Simulation summary

Within revTPSS, ordered Ga₀.₂₅Sc₀.₇₅N (P4̄3m) is found to have a harmonic mean of the directional hole effective masses of 2.469 m_e. LiNbO₂ (P6₃/mmc) (+2% biaxial strain in the (0001) plane) was studied in MACE-MPA-0 (machine-learned potential), where its ΔE vs. the undeformed cell equals 11.40 meV atom⁻¹ and its avg. in-plane stress (+ = tension) equals 8.785 GPa. MgZnSn₂Sb₄ (I4̄) was studied in MACE-MPA-0 (machine-learned potential), where its elastic modulus C44 equals 16.97 GPa. ordered In₀.₈Ga₀.₂P (Imm2) (-2.4% uniaxial strain along [001]) was studied in DFT-LDA, where its harmonic mean of the directional hole effective masses equals 0.135 m_e. Pd3NiSi8 (Cmmm) was studied in r2SCAN meta-GGA, where its calculated energy band gap equals 0.00 eV. RbTe₂O₆ (Fd3̄m) was studied in DFT (PBE), where its ρ_calc equals 4.968 g/cm³, its ⟨d_NN⟩ equals 2.136 angstrom, its lattice parameter a equals 10.53 angstrom and its average Rb-site bond length (6 nearest neighbors) equals 3.213 angstrom. orthorhombic tridymite (SiO2) (C2221) (+2% biaxial strain in the (001) plane, other dimensions held) was studied in non-SCC DFTB (tight binding) (remark: without LO-TO splitting), where its maximum zone-center phonon frequency (no LO-TO splitting) equals 1243 1/cm. Experiment gives unstrained SiO2 (rutile (stishovite), P42/mnm) a highest zone-centre phonon of 967 cm⁻¹ (Raman scattering). Ba₂FeTaO₆ (P4/mmm) was studied in PET-OMat-S (machine-learned potential) (remark: not the ground state), where its softest optical mode frequency at q = 0 (negative if unstable) equals 59.74 1/cm. Within DFT-LDA, LaCrGe₃ (P6₃/mmc) (-2% biaxial strain in the (0001) plane) is found to have a density of states within about 0.2 eV of the Fermi energy of 0.385 states/eV per atom, a near-E_F spin polarization of -57.95 % and a largest single-site spin moment (m_max) of 1.203 Bohr magnetons. Measurements on unstrained LaCrGe3 (hexagonal BaNiO3-type, P63/mmc) find an ordered moment of 1.25 μB (for Cr). Within Stillinger-Weber (force field), CdZn2S3 (P3m1) is found to have a bulk modulus K of 82 GPa. HfNbTi₂O₈ (Cmmm) was studied in SevenNet-l3i5 (machine-learned potential), where its V/N equals 11.6 A^3/atom. Within PET-OMat-S (machine-learned potential), Co₂CrGa (Fm3̄m) is found to have a V/N of 11.7 A^3/atom. In the lab, it shows a volume of 12.23 Å³/atom (diffraction). Within r2SCAN meta-GGA, ordered Sn₀.₅Si₀.₅O₂ (Pc) (-1% biaxial strain in the (001) plane) is found to have an electron band mass of 0.60 m_e. Within DFT (PBEsol), ordered Sc₀.₅Al₀.₅N (P3m1) (remark: without LO-TO splitting) is found to have a maximum zone-center phonon frequency (no LO-TO splitting) of 662 1/cm. VFe₇B₄ (Cmm2) was studied in DFT (PBEsol) (remark: doubtful), where its net spin moment equals 0.67 μB/atom. WC-type NbN (P6̄m2) (+1.5% biaxial strain in the (0001) plane) was studied in SevenNet-0 (machine-learned potential), where its ΔE vs. the undeformed cell equals 8.693 meV atom⁻¹ and its avg. in-plane stress (+ = tension) equals 8.181 GPa. AlB₃P₄ (P4̄3m) (+1% uniaxial strain along [111]) was studied in DFT (PBE), where its calculated energy band gap equals 0.86 eV. Within HSE06@PBE, Ga3AlP4 (P3m1) (+2% uniaxial strain along [0001], other dimensions held) is found to have a calculated lowest direct band-gap energy E_dir of 2.404 eV. NiAs-type CrTe (P6₃/mmc) was studied in DFT (PBE) (remark: not the ground state), where its net spin moment equals 0.00 μB/atom. When CrTe (P63/mmc) is measured, the saturation moment per atom is 1.25 μB (0 K). Within r2SCAN meta-GGA, Ge2STe (P4/mmm) is found to have a lattice parameter a of 4.045 angstrom, a c lattice constant of 5.721 angstrom, a ρ_calc of 5.411 g/cm³ and a ⟨d_NN⟩ of 2.860 angstrom. Within vdW-DF2, PbSiO₃ (Pm3̄m) (on the lattice of PbGeO3) is found to have a Hill-averaged shear modulus G_H of 47.16 GPa, an E_Hill of 114.9 GPa, an elastic modulus C11 of 76.44 GPa, an elastic modulus C12 of 63.58 GPa, an elastic modulus C44 of 128.0 GPa and a ν_H of 0.218. When unstrained PbSiO3 (amorphous) is measured, the Young's modulus is 44.08 GPa. A freestanding sheet of BaIn₂Te₄ was studied in r2SCAN meta-GGA, where its electron band mass equals 0.33 m_e. TiNbSi2 (R-3m) was studied in DFT (PBEsol), where its softest optical mode frequency at q = 0 (negative if unstable) equals 195.6 1/cm. Within GFN1-xTB (tight binding), TiS₂ (P3̄m1) (remark: doubtful: it relaxed to a cell whose proportions differ from the given one's by over 8%) is found to have a softest optical mode frequency at q = 0 (negative if unstable) of 227.0 1/cm.